Calculated properties

crystal  space group  case  functional  remark  result  observed
Hf3S5Se  Cm  sheet, 2 layers  PBE+D3(BJ)  -  E_vac − E_VBM 6.04 eV  -
24R-SiC  -  indium substituting for silicon (InSi) (site 7 of 8), x_In = 12.5%  PBE  doubtful  net spin magnetisation per cell 0.210 μ_B; largest local spin magnetic moment μ_spin 0.104 μ_B  -
NbYBe2Si2  P-3m1, trigonal  neutral beryllium-on-silicon antisite (BeSi), supercell size: 24 atoms  RPBE  -  density of electronic states g(E) within roughly 0.4 eV on either side of the Fermi level 0.291 states/eV per atom  -
Al4GaP2Sb3(11-20) slab  R3m, rhombohedral  8.3 Å thick film  PBEsol  -  mean nearest-neighbor separation 2.495 Å; separation of the film's two opposite outermost atomic planes 7.306 Å; shortest interatomic distance d_min 2.321 Å  -
Cu5Ni(110) slab  P4/mmm, tetragonal  7.1 Å thick film  PBEsol  -  mean nearest-neighbor separation 2.454 Å; separation of the film's two opposite outermost atomic planes 5.303 Å; shortest interatomic distance d_min 2.410 Å  -
orthorhombic TiNiSi  Pnma  (100) surface, 6.2 Å film  MACE-MPA-0 (machine-learned potential)  -  γ_surf 2.62 J/m2  -
CoIn2Li3O6  C2/m, monoclinic  -  PBEsol  doubtful  ε(0) 18.2  -
BiSbTe2  P3m1, trigonal  neutral tellurium-on-antimony antisite (TeSb) (site 3 of 3), supercell size: 36 atoms  LDA  -  average outward relaxation of the first-neighbor shell around the defect 0.102 Å; maximum atomic displacement in the host lattice 0.105 Å  -
L10 PtPd  P4/mmm, tetragonal  -  PBE  doubtful  density of electronic states g(E) within roughly 0.4 eV on either side of the Fermi level 1.566 states/eV per atom; mixing enthalpy (reference states: Pt and Pd, both in space group Fm-3m) -34.15 meV per atom  -
Nb2TaN3  P-6m2, hexagonal  -  PBE  doubtful: the average over energy may be far from the value at the Fermi level itself, and can even change the other way  density of electronic states g(E) within roughly 0.4 eV on either side of the Fermi level 0.105 states/eV per atom  -
Ga3InAs3Sb  Cm, monoclinic  -  LDA  doubtful: it includes the strain energy of another functional's geometry  formation energy -0.23 eV per atom  -
Ta3B4(010) slab  Immm, orthorhombic  8.2 Å thick film  PBE  -  vacuum work function 4.60 eV  -
Zn2AsBr  R3m, rhombohedral  -  PBEsol+D3(BJ)  -  volume 23.8 Å^3/atom  -
FeMnTe2(10-10) slab  P-3m1, trigonal  3.5 Å thick film  LDA  -  vacuum work function 4.77 eV  -
Ni2Fe3(100) slab  C2/m, monoclinic  17.4 Å thick film  PBE  -  vacuum work function 4.58 eV  -
MoWS2Se2  P3m1, trigonal  neutral selenium vacancy (VSe) (site 2 of 4), supercell size: 36 atoms  r²SCAN+D3(BJ)  -  average outward relaxation of the first-neighbor shell around the defect -0.064 Å; maximum atomic displacement in the host lattice 0.071 Å  -
CrMoSi2(001) slab  P2_1, monoclinic  14.1 Å thick film  PBE  -  net magnetization 0.20 Bohr magnetons per atom  -
SnInPd(11-20) slab  P3m1, trigonal  5.1 Å thick film  revPBE  doubtful  density of electronic states g(E) within roughly 0.2 eV on either side of the Fermi level 0.647 states/eV per atom  -
cubic BaZrO3  Pm-3m  -  PBEsol  -  Hill-averaged shear modulus G_H 100.3 GPa; Hill-averaged Young's modulus 249.1 GPa; C11 319.8 GPa; C12 81.43 GPa; C44 89.35 GPa; VRH Poisson's ratio 0.242  shear modulus = 97.2 GPa (polycrystal, 96% dense, 298 K), Young's modulus = 243 GPa, Poisson's ratio = 0.237 (polycrystal, 96% dense, 298 K)
Ti2SiTe6  C2/m, monoclinic  -  PET-OMat-S (machine-learned potential)  -  compression modulus 19 GPa  -
Ga2AlB2P5  R3m  -  AM05  -  hole conductivity effective mass (directional harmonic mean) 0.304 m_e  -
AgNb3  P2/m, monoclinic  neutral niobium vacancy (VNb) (site 1 of 2), supercell size: 32 atoms  r2SCAN  -  density of electronic states g(E) within roughly 0.4 eV on either side of the Fermi level 0.834 states/eV per atom  -
CsHF2  -  film with its surfaces parallel to the (100) planes, around 9 Å in thickness, indices relative to the ordered structure's axes, outermost F exchanged for Br  revPBE  -  conduction band minimum below the vacuum level 1.88 eV  -
greenockite (CdS)  -  (11-20) facet, 4.1 Å thick film  PBEsol  -  calculated band gap 2.37 eV  bulk CdS (P63mc): band gap = 2.42 eV (bulk)
MoP4(001) slab  C2/c, monoclinic  5.4 Å thick film  MACE-MPA-0 (machine-learned potential)  -  γ_surf 0.93 J/m2  -
Pb7S2Te5  C2/m, monoclinic  -  r2SCAN  -  calculated largest E_g near the Fermi energy 0.736 eV; calculated energy gap between occupied and unoccupied states 0.736 eV  -
6R-PbI2  R-3m, rhombohedral  2D sheet, 4-layer  r²SCAN+D3(BJ)  -  E_vac − E_VBM 6.38 eV  -
delafossite CoPdO2(11-20) slab  R-3m, rhombohedral  8.6 Å thick film  RPBE  doubtful: it includes the strain energy of another functional's geometry  γ_surf 1.30 J/m2  -
orthorhombic CrYO3(100) slab  -  5.6 Å thick film  r2SCAN  not the ground state  largest local spin magnetic moment μ_spin 2.807 μ_B  -
Ti2GeSi3  C2  (100) surface, 4.2 Å film  LDA  -  vacuum work function 4.47 eV  -
Pt2Se3Te  P3m1  sheet, 1 layer  PBE+D3(BJ)  doubtful  E_vac − E_VBM 4.59 eV  -
GaInScN3  Imm2, orthorhombic  neutral nitrogen interstitial (N_i), -2.4% biaxial strain in the (001) plane ({001} in the parent tetragonal cell), 30-atom supercell, referenced to the pure elements  TPSS  doubtful: it includes the strain energy of another functional's geometry  E_form 2.47 eV  -